Computed values

We ran GGA-PBEsol on neutral V_Cl in triclinic KCu2BiCl6 (P-1, #2) (30-atom cell) and found that its net spin moment of the cell is 1 μB and its largest spin moment on one atom is 0.358 μB. We ran r2SCAN+D4 on Al2TeSe4 (I4/m) and found that its mean electron effective mass is 0.67 m_e. When tetragonal Ba2Sr4TiO8 (I4/mmm, #139) is calculated with SevenNet-l3i5+D3(BJ) (machine-learned potential), the volume is 18.2 Å³/atom. When WPt3 (Pmmn) is calculated with r2SCAN+SOC, the density of states within about 0.4 eV of the Fermi level is 0.561 states/eV per atom. We ran r2SCAN+rVV10 on O substituting for S in Ti7As2S2 (Imm2) (1 in 6) and found that its substitution energy is -0.10 eV. When Ca5As4P4 (C2/m) is calculated with HISS, the theoretical widest gap near the Fermi level is 2.003 eV and the theoretical gap between filled and empty levels is 2.003 eV. We ran TM on Zr_Ti (3-fold site) in hexagonal Ti2MoC2Si (P63mc, #186) (1 in 16) and found that its density of states within about 0.4 eV of the Fermi level is 0.361 states/eV per atom. We ran MACE-MPA-0 (machine-learned potential) on orthorhombic NbTa5W3 (Imm2, #44) and found that its formation energy is -0.08 eV/atom. We ran r2SCAN meta-GGA on Ge_Ga (site 6 of 6) in monoclinic Ga6AlP2As5 (Cm, #8) (1 in 12) and found that its lattice constant a is 17.31 Å, its lattice constant b is 3.991 Å, its lattice constant c is 9.731 Å, its mean distance from the doped site to its 4 nearest neighbours is 2.496 Å and its change in volume per atom is 1.151 %. When monoclinic Mg3SnSTe3 (Cm, #8) is calculated with GGA-PBEsol, the onset of strong absorption (10 per μm) is 1.523 eV, the reflectance at 589 nm is 39.73 %, the refractive index at 589 nm is 3.913, the extinction coefficient at 589 nm is 1.353, the refractive index at 193 nm is 1.343 and the extinction coefficient at 193 nm is 2.475. We ran HSE06 hybrid DFT on monoclinic ordered PbSe0.5Te0.5 (P2/m, #10) and found that its volume is 31.9 Å³/atom. We ran SevenNet-0 (machine-learned potential) on neutral V_Cd (site 6 of 8) in trigonal ordered CdS0.125Se0.875 (P3m1, #156) (48-atom cell, from the pure elements) and found that its formation energy is 2.63 eV. We ran PET-OMAD-S (machine-learned potential) on Mo_W (next to 2 S and 4 Se) in triclinic W3ReSSe7 (P1, #1) (1 in 6) (remark: doubtful: it includes the strain energy of another functional's geometry) and found that its substitution energy is -0.27 eV. When monoclinic PtPdV6Si4 (Pm, #6) is calculated with HSE06 hybrid DFT (remark: doubtful: it includes the strain energy of another functional's geometry), the formation energy is -0.54 eV/atom. We ran r2SCAN meta-GGA on monoclinic ordered Co2Si0.25Ge0.75 (Pm, #6) (remark: doubtful) and found that its formation energy is -0.08 eV/atom. When VB (Pnma) is calculated with GGA-PBEsol, the volume is 8.9 Å³/atom. When VB (Cmcm) is measured, the volume is 9.43 Å³/atom (diffraction).